GGA-PBEsol gives ferrous pyrophosphate (Fe₂P₂O₇) (space group C2/m, monoclinic) (+0.5% [010] uniaxial strain) a net magnetization of 0.73 μB/atom.

optB88-vdW+SOC gives Ni₂CoGe (space group P4/mmm, tetragonal) a net magnetization of 0.24 μB/atom.

HSE06 predicts that IrRb₂CsO₄ (space group I4̄m2, tetragonal) has a net magnetization of 0.25 μB/atom.

HSE06 predicts that MnZrO₄ (space group P2₁/c, monoclinic) has a net magnetization of 0.00 μB/atom.

HSE06 gives RuTiZrSr₃O₉ (space group Amm2, orthorhombic) a net magnetization of 0.13 μB/atom.

MS2 gives NiPdFeMn (space group Pmmm, orthorhombic) a net magnetization of 0.00 μB/atom.

r²SCAN predicts that Mg5VO6 (space group C2/m) has a net magnetization of 0.25 μB/atom.

GGA-PBEsol gives InMn₂Ta (space group P4/mmm, tetragonal) (collinear AFM, moments changing sign from one (100) plane to the next) a net magnetization of 0.00 μB/atom.

r²SCAN gives bcc cobalt a net magnetization of 1.94 μB/atom. Experiment gives it a saturation moment per atom of 1.41 μB (bcc).

HSE06 predicts that CrPbF₆ (space group R3̄, rhombohedral) has a net magnetization of 0.25 μB/atom.

PBEsol+U gives an ultrathin sheet of gadolinium iodide (GdI₃) a net magnetization of 1.75 μB/atom.

GGA-PBEsol predicts that PtCo₄V₂GeSi₄ (space group I4mm, tetragonal) has a net magnetization of 0.16 μB/atom.

MGGAC gives FeScO₃ (space group P4mm, tetragonal) a net magnetization of 0.00 μB/atom.

HISS predicts that MgCd2Cu2O5 (space group Cm) (remark: not the ground state) has a net magnetization of 0.20 μB/atom.

GGA-PBEsol gives Cu₂PtCo₂ (space group R3̄m, rhombohedral) (in the Co₂NiCu₂ lattice) a net magnetization of 0.67 μB/atom.

PBEsol+U predicts that La₂ErO₄Cl (space group P4/mmm, tetragonal) (remark: not the ground state) has a net magnetization of 0.38 μB/atom.

GGA-PBEsol gives VCu3 (space group P63/mmc) (remark: not the ground state) a net magnetization of 0.39 μB/atom.

HSE06+D3(BJ) predicts that SnV₂HfS₈ (space group P2/m, monoclinic) (ferromagnetic order) has a net magnetization of 0.17 μB/atom.

TASK gives TlMoOCl₄ (space group C2, monoclinic) a net magnetization of 0.14 μB/atom.

r²SCAN+D3(BJ) gives OsF6 (space group R-3) a net magnetization of 0.29 μB/atom.

GGA-PBEsol predicts that NiInF₆ (space group R3̄, rhombohedral) (collinear AFM, moments changing sign from one (101̄0) plane to the next) has a net magnetization of 0.00 μB/atom.

GGA-PBEsol predicts that USiS (space group P4/nmm, tetragonal) (+2.4% (001) biaxial strain) has a net magnetization of 0.58 μB/atom.

PBEsol+U+SOC gives TmCsO₂ (space group R3̄m, rhombohedral) (in the RbTmO₂ lattice) a net magnetization of 0.45 μB/atom.

GGA-PBEsol gives PtCoMnTi (space group Pmmm, orthorhombic) a net magnetization of 0.85 μB/atom.

r²SCAN gives Co₅MoHf₆ (space group Immm, orthorhombic) a net magnetization of 0.29 μB/atom.

r²SCAN predicts that InFe (space group P6/mmm, hexagonal) (magnetic ordering: UUD) has a net magnetization of 0.31 μB/atom.

HSE06 predicts that AgPd₃Fe (space group Cmcm, orthorhombic) has a net magnetization of 0.78 μB/atom.

WC predicts that CuCo₃MoTa (space group R3m, rhombohedral) (remark: doubtful: the result may owe much to the strain of another method's geometry) has a net magnetization of 0.58 μB/atom.

GGA-PBEsol predicts that Co3NiCu2 (space group P4mm) (+1% biaxial strain in the (001) plane) has a net magnetization of 0.89 μB/atom.

LDA predicts that V₉O₁₇ (space group P1̄, triclinic) (+0.75% (001) biaxial strain) has a net magnetization of 0.42 μB/atom.

TPSS gives iron monoboride (FeB) (space group Cmcm, orthorhombic) a net magnetization of 0.72 μB/atom. Experiment gives FeB (Pnma) a net moment of 0.55 μB/atom (from magnetic isotherms, on a polycrystal).

r²SCAN+rVV10 gives Bi₂FeF₈ (space group C2/m, monoclinic) (+1.5% (001) biaxial strain, out-of-plane dimension fixed) a net magnetization of 0.36 μB/atom.